Simulation summary

crystal  space group  case  method  remark  result  observed
ordered Ba0.5Sr0.5O  #123  (110) surface plane, film thickness 10.7 Å  r2SCAN meta-GGA  -  electron affinity 0.75 eV  -
BN  -  Se replacing N (Se_N) in a sheet, 1 out of 16  DFT-LDA  -  net spin moment of the cell 1 μB; largest spin moment on one atom 0.245 μB  -
ordered Sn0.5Ge0.25Si0.25O2  #82  -  rigid-ion Morse (force field)  -  volume 10.5 Å³ per atom  -
ordered TiTa0.5Nb0.5C2  #10  neutral Ti monovacancy (V_Ti) (site 2 of 2), 32-atom simulation cell  DFT (PBE)  -  density of states within about 0.4 eV of the Fermi level 0.273 states/eV per atom  -
ZrSiTe  #129  two-dimensional crystal, 1-layer  rev-vdW-DF2  -  work function 4.94 eV  -
TeSe5  #1  -  r2SCAN+D4  doubtful: it includes the strain energy of another functional's geometry  energy of mixing from Te and Se in the P3121 structure -0.408 meV/atom  -
VHfS4  #12  two-dimensional crystal, 1-layer  DFT (PBEsol)  -  work function 5.86 eV  -
MoHfN2  #187  neutral antisite Mo on the Hf sublattice (Mo_Hf), 32-atom simulation cell  DFT (PBEsol)  -  mean outward shift of the defect site's first shell of neighbours -0.056 Å; largest shift of a host atom 0.229 Å  -
ordered W0.5Mo0.5S0.5Se1.5  #156  vanadium replacing Mo, 1 out of 4  DFT (PBE)  doubtful: it includes the strain energy of another functional's geometry  substitution energy -0.04 eV  -
SnZnO3  #12  (001) surface plane, film thickness 11.8 Å  DFT (PBEsol)  -  surface energy 0.69 J/m²  -
Zr2Si  #140  (101) surface plane, film thickness 4.1 Å  DFT (PBEsol)  -  surface energy 2.15 J/m²  -
moissanite-6H (SiC)  -  Sb replacing Si (Sb_Si) (site 1 of 3), Sb doping level: 16.7%  DFT (PBE)  -  lattice constant a 3.154 Å; lattice constant c 17.29 Å; mean distance from the doped site to its 4 nearest neighbours 2.390 Å; change in volume per atom 18.24 %  -
In3PAs2  #20  (110) surface plane, film thickness 5.7 Å  DFT (PBEsol)  -  ionization energy 4.76 eV  -
Ga13C2  R-3m  neutral C vacancy, 30-atom cell, Ga-rich  DFT (PBEsol)  -  formation energy 0.98 eV  -
zinc-blende AlP  #216  (110) surface plane, film thickness 7.7 Å  r2SCAN+D3(BJ)  -  calculated band gap 1.71 eV  bulk AlP (F-43m): band gap = 2.45 eV (300 K, indirect absorption edge)
ordered Ga0.5Al0.5P  #160  (11-20) surface plane, film thickness 3.9 Å  DFT (PBEsol)  -  electron affinity 3.85 eV  -
InN  -  (10-10) surface plane, film thickness 15.3 Å  r2SCAN meta-GGA  -  ionization energy 5.22 eV  -
ordered Si1.5Sn0.5C  #36  -  DFT-LDA  -  density of states within about 0.4 eV of the Fermi level 0.221 states/eV per atom  -
ordered Na0.5Li0.5C  #5  neutral H interstitial (H_i), 24-atom cell, chemical potentials of the pure elements  r2SCAN meta-GGA  doubtful: it includes the strain energy of another functional's geometry  formation energy 2.07 eV  -
cubic In2Ge2O7  -  neutral Ge monovacancy (V_Ge), 44-atom cell, chemical potentials of the pure elements  r2SCAN meta-GGA  -  formation energy 12.06 eV  -
ordered CdSe0.8Te0.1S0.1  #21  -  r2SCAN meta-GGA  -  hole mass (harmonic mean over directions) 0.229 m_e  -
ordered Al0.5In0.5  #166  Zn replacing In (Zn_In), 1 out of 16  PW91  doubtful: it includes the strain energy of another functional's geometry  substitution energy -0.16 eV  -
Sn2CuAu  #187  (11-20) surface plane, film thickness 4.2 Å  r2SCAN meta-GGA  doubtful  density of states within about 0.2 eV of the Fermi level 0.392 states/eV per atom  -
ferroelectric TaLiO3  #161  (11-20) surface plane, film thickness 5.2 Å  r2SCAN meta-GGA  -  electron affinity 2.35 eV  -